DFT results

Formula & Space group & Case & Method & Remark & top zone-centre optical mode [cm^-1] & expt. \\
\hline
WMoN & R3m, rhombohedral & - & r2SCAN & without LO-TO splitting & 631 & - \\
Ta$_2$VN$_3$ & P-62m, hexagonal & - & MACE-MPA-0 (machine-learned potential) & without LO-TO splitting & 601 & - \\
GaBP$_2$ & P-4m2, tetragonal & - & PET-OMAD-S (machine-learned potential) & without LO-TO splitting & 661 & - \\
LiGaSe2 & I-42d & - & PET-OMAD-S (machine-learned potential) & without LO-TO splitting & 352 & - \\
A15 V$_3$Sb & Pm-3n, cubic & - & PBEsol & without LO-TO splitting & 279 & - \\
CdZnS2 & P-4m2 & - & PET-OMAD-S (machine-learned potential) & without LO-TO splitting & 304 & - \\
hexagonal close-packed magnesium & - & - & vdW-DF-C09 & without LO-TO splitting & 261 & highest zone-centre phonon 7.23 THz, or 241 cm⁻¹ (hcp, 290 K, Γ3+ mode, from force-constant fit to measured phonon data) \\
beta-lithium nitride & P6$_3$/mmc, hexagonal & - & PBEsol & without LO-TO splitting & 616 & - \\
wurtzite MgTe & P63mc & - & PBEsol & without LO-TO splitting & 261 & - \\
Zr$_2$HfC$_3$ & I4/mmm, tetragonal & - & PET-OMAD-S (machine-learned potential) & without LO-TO splitting & 598 & - \\
fluorite-type platinum dialuminide & - & - & PBEsol & without LO-TO splitting & 299 & - \\
B1 tantalum carbide & - & +1.6% biaxial strain in the (001) plane & MACE-MPA-0 (machine-learned potential) & without LO-TO splitting & 454 & - \\
AuGaPAs & P3m1, trigonal & - & SevenNet-0 (machine-learned potential) & doubtful: it relaxed to a cell whose proportions differ from the given one's by over 8%; without LO-TO splitting & 322 & - \\
zinc-blende gallium arsenide & - & +2.4% uniaxial strain along [110], other dimensions held & LDA & without LO-TO splitting & 268 & unstrained GaAs (F-43m): highest zone-centre phonon 269 cm⁻¹ (far-infrared ellipsometry) \\
Mo$_2$CSi & P-6m2, hexagonal & - & PET-OMAD-S (machine-learned potential) & without LO-TO splitting & 636 & - \\
TiMoN$_2$ & P-6m2, hexagonal & - & PBEsol & without LO-TO splitting & 605 & - \\
Hf$_2$TaC$_2$N & P-3m1, trigonal & - & PBEsol & without LO-TO splitting & 657 & - \\
NaAlSi & P4/nmm, tetragonal & at 6 GPa & PET-OMAD-S (machine-learned potential) & without LO-TO splitting & 431 & - \\
AgRu$_3$ & I4/mmm, tetragonal & - & PBEsol & without LO-TO splitting & 230 & - \\
LuNi$_2$Ga$_2$ & I4/mmm, tetragonal & - & PBEsol & without LO-TO splitting & 270 & - \\
TiAu2In & Fm-3m & - & PET-OMAD-S (machine-learned potential) & without LO-TO splitting & 150 & - \\
Ga2PSb & P-4m2 & - & PBEsol & without LO-TO splitting & 321 & - \\
delafossite copper aluminum oxide & R-3m, rhombohedral & at 12 GPa & PBEsol & without LO-TO splitting & 807 & CuAlO2 (delafossite, R-3m) at ambient pressure: highest zone-centre phonon 767 cm⁻¹ (powder, Raman spectroscopy) \\
rutile magnesium fluoride & P4$_2$/mnm, tetragonal & - & PET-OMAD-S (machine-learned potential) & without LO-TO splitting & 500 & highest zone-centre phonon 511.2 cm⁻¹ (rutile, single crystal, 300 K, Raman spectroscopy) \\
hexagonal hafnium diboride & - & at 2.5 GPa & r2SCAN & without LO-TO splitting & 825 & - \\
AlWC$_2$ & P-6m2, hexagonal & - & PET-OMat-S (machine-learned potential) & without LO-TO splitting & 694 & - \\
Na2Te & Fm-3m & - & PBEsol & without LO-TO splitting & 157 & - \\
rock-salt niobium carbide & - & at 2 GPa & PBEsol & without LO-TO splitting & 549 & NbC (Fm-3m) at ambient pressure: zone-centre TO phonon 17 THz (zone-centre optical mode, TO and LO not distinguished) \\
barium triselenide & P-42$_1$m, tetragonal & - & PET-OMAD-S (machine-learned potential) & without LO-TO splitting & 244 & - \\
GaIn$_2$As$_2$Sb & I-4m2, tetragonal & - & PBEsol & without LO-TO splitting & 228 & - \\
Hf$_2$VTiN$_4$ & I4/mmm, tetragonal & - & PET-OMat-S (machine-learned potential) & not the ground state; without LO-TO splitting & 618 & - \\
alpha-cristobalite silica & - & at 6 GPa & PET-OMAD-S (machine-learned potential) & without LO-TO splitting & 1119 & SiO2 (P41212) at ambient pressure: highest zone-centre phonon 1196 cm⁻¹ (powder, infrared spectroscopy) \\